First-principles data

- Nd16C2O23 (P1): r2SCAN atomic volume 17 Å3/atom
- LuYBi2 (R-3m): r2SCAN atomic volume 31 Å3/atom
- Na2TeO3 (P-3), no spin: r2SCAN atomic volume 15 Å3/atom [experimental value: Na2TeO3 (P21/c): volume 14.67 Å³/atom (diffraction)]
- V3Pd22In7 (Cmmm): r2SCAN atomic volume 16 Å3/atom
- Y4Ni2GaGe4 (C2/m): r2SCAN atomic volume 19 Å3/atom
- LuScPd2 (Fm-3m): r2SCAN atomic volume 19 Å3/atom
- Al2TeS4 (P4/mcc): r2SCAN atomic volume 25 Å3/atom
- GaAsO4 (C2221): r²SCAN+rVV10 atomic volume 14 Å3/atom [experimental value: GaAsO4 (P3121): volume 13.61 Å³/atom (173 K, diffraction)]